Computed values

crystal  symmetry  system  functional  remark  result  experiment
ordered Si0.5Sn0.5  P3m1  +3% biaxial strain in the (0001) plane  WC  -  electronic density of states near the Fermi level (within about 0.2 eV) 0.145 states/eV per atom  -
2H-SiC  P63mc  +1.5% biaxial strain in the (0001) plane, other dimensions held  PET-OMat-S (machine-learned potential)  without LO-TO splitting  highest Γ-point phonon frequency 790 1/cm  unstrained SiC (3C (zinc blende), F-43m): highest zone-centre phonon = 797.5 cm⁻¹ (292 K, FTIR reflectance)
BAlAsBi  P3m1  -  LDA  without LO-TO splitting  highest Γ-point phonon frequency 716 1/cm  -
GaAl2PAs2  P3m1  -1% biaxial strain in the (0001) plane  PBEsol  -  cell length a 3.922 angstrom; c-axis lattice parameter 9.757 angstrom; ρ 3.891 g/cm^3; ⟨dNN⟩ 2.397 angstrom; shortest P–X distance (X in the first shell) 2.360 angstrom; maximum first-shell P–neighbour separation r_max 2.386 angstrom  -
willemite-II Si3N4  I-43d  +2% uniaxial strain along [001], other dimensions held  GFN1-xTB (tight binding)  -  E_strain 4.017 meV atom⁻¹; applied uniaxial stress (σ > 0 for tension) 6.120 GPa  -
Na2ZnSe2  Ibam  -  PBEsol  -  εs 11.8  -
Hf3O  R-3c  -  PBE  -  volume 17.3 Å3/atom  -
ZrPtSb2Cl2  P2/m  -  PBE  -  volume 26.2 Å3/atom  -
SrCo2B2O6  I-42m  -  PBE+U  -  ΔEf -2.40 eV/atom  -
Ba2CdGeO5  Pmm2  -  PBE  -  volume 17.3 Å3/atom  -
ordered GeS1.5Se0.5  P3m1  on the lattice of Sn2S3Se  PBE+D3(BJ)  -  elastic stiffness coefficient c44 9.53 GPa; Poisson's ratio νH in the Hill approximation 0.148  -
K2CuCl4  P4/mmm  -  PET-OMat-S+D3(BJ) (machine-learned potential)  not the ground state; without LO-TO splitting  highest Γ-point phonon frequency 293 1/cm  -
ordered InTe0.375Se0.375S0.25  P3m1  -2.4% uniaxial strain along [1-100]  optB88-vdW  -  volume 32.5 Å3/atom  -
CoCuAl  P3m1  -  PBE  -  electronic density of states near the Fermi level (within about 0.2 eV) 0.812 states/eV per atom; avg. Fermi velocity vF 2.622 10⁵ m/s; spin polarisation near the Fermi level -49.01 %; largest local spin magnetic moment μ_spin 1.189 μ_B; direction-averaged ωp 4.971 eV; Drude plasma frequency for light polarized in the basal plane 4.643 eV  -
stishovite (SiO2)  P42/mnm  -  HSE06  -  calculated minimum direct energy gap 6.894 eV  optical gap = 8.75 eV (single crystal, 290 K, optical absorption threshold)
KAsCO  R3m  -  r2SCAN  -  ΔEf -0.60 eV/atom  -